Crystal & Space group & System & Theory & Result & experiment \\
\hline
ordered Cd0.8Hg0.2Te & I-4m2 & neutral Hg-on-Cd antisite defect (site 1 of 2), cell size N_atoms = 30 & hybrid DFT (HSE06) & calculated max. energy gap near EF 1.024 eV; calculated E_LUMO − E_HOMO 1.024 eV & undoped Cd0.8Hg0.2Te (alloy, F-43m): band gap 1.05 eV (300 K, optical transmission) \\
PbPoMnO6 & P312 & - & hybrid DFT (HSE06) & calculated max. energy gap near EF 1.054 eV; calculated E_LUMO − E_HOMO 1.054 eV; largest local spin magnetic moment μ_spin 2.938 μB & - \\
chalcopyrite MgGeP2 & - & - & TM & calculated max. energy gap near EF 1.444 eV; calculated E_LUMO − E_HOMO 1.444 eV & MgGeP2 (sphalerite, F-43m): band gap 2.0 eV \\
GeSH2 & Cm & - & DFT (LDA) & calculated max. energy gap near EF 2.133 eV; calculated E_LUMO − E_HOMO 2.133 eV & - \\